Calculated properties

When BaSr3Ca4Sn4 [Pm, monoclinic] is calculated with r²SCAN, the volume per atom is 35.8 Å³/atom.
We ran HSE06 on Mg3ZrPd4 [P4/mmm, tetragonal] and found that its volume per atom is 16.5 Å³/atom.
We ran r2SCAN+D3(BJ) on BaCaBiSbO6 [R3, rhombohedral] and found that its volume per atom is 14.8 Å³/atom.
We ran PET-MAD-S 1.6+D3(BJ) (machine-learned potential) on AgAlSiSe4 [I-4, tetragonal] and found that its volume per atom is 24.1 Å³/atom.
We ran r2SCAN+rVV10 on HfZrAu8 [P4/m] and found that its volume per atom is 17.6 Å³/atom.
We ran BEEF-vdW on Ti4PdPt3Ge4 [P-43m, cubic] and found that its volume per atom is 18.0 Å³/atom.
As measured, PbO2 (P42/mnm) has a volume of 13.87 Å³/atom (diffraction). We ran r2SCAN+rVV10+SOC on pyrite-type PbO2 and found that its volume per atom is 12.7 Å³/atom.
We ran PET-OMat-S (machine-learned potential) on InAl2NAs2 [Imm2, orthorhombic] (under biaxial strain of -1.5% in the (100) plane) and found that its volume per atom is 19.8 Å³/atom.
When LuScV2O8 [I-4] is calculated with WC, the volume per atom is 10.7 Å³/atom.
We ran rev-vdW-DF2 on ScVB4 [P6/mmm, hexagonal] and found that its volume per atom is 8.7 Å³/atom.
When CuScSiTe4 [I-4, tetragonal] is calculated with HSE06, the volume per atom is 32.8 Å³/atom.
We ran r²SCAN on Ni4CuAgAl6 [C2/m, monoclinic] and found that its volume per atom is 12.6 Å³/atom.
As measured, WB2 (P6/mmm) has a volume of 8.03 Å³/atom (diffraction). We ran HSE06 on WB2 [R-3m] and found that its volume per atom is 9.4 Å³/atom.
We ran PBEsol on Hf2RhAu [P4/mmm] and found that its volume per atom is 17.9 Å³/atom.
We ran LAK on CsInBr2 [R-3m, rhombohedral] (under biaxial strain of +2.25% in the (0001) plane) and found that its volume per atom is 44.1 Å³/atom.
When HfZr2VN4 [Pmmm, orthorhombic] is calculated with GAM, the volume per atom is 11.6 Å³/atom.
We ran PET-OMAD-S+D3(BJ) (machine-learned potential) on In5GaSe3S3 [P3m1, trigonal] (under biaxial strain of +1.5% in the (0001) plane) and found that its volume per atom is 25.7 Å³/atom.
We ran r²SCAN on Sc6In4GaSn [I4/mmm, tetragonal] and found that its volume per atom is 21.7 Å³/atom.
We ran SevenNet-l3i5 (machine-learned potential) on Ba2CdCaSe4 [P2/m, monoclinic] and found that its volume per atom is 30.6 Å³/atom.
When Ti4PtZn [P4/mmm, tetragonal] is calculated with r²SCAN, the volume per atom is 16.0 Å³/atom.
When β-Al2TiO5 [Cmcm] is calculated with vdW-DF3-opt2, the volume per atom is 10.3 Å³/atom.
We ran MS-B86bl on Na2LaSbTe4 [P2/m, monoclinic] and found that its volume per atom is 34.2 Å³/atom.
We ran HSE06 on Ga4PAsSb2 [R3m, rhombohedral] (at 1.5 GPa) and found that its volume per atom is 24.7 Å³/atom.
We ran HISS on MgBi4O8 [P-1, triclinic] (under biaxial strain of +1% in the (001) plane) and found that its volume per atom is 15.2 Å³/atom.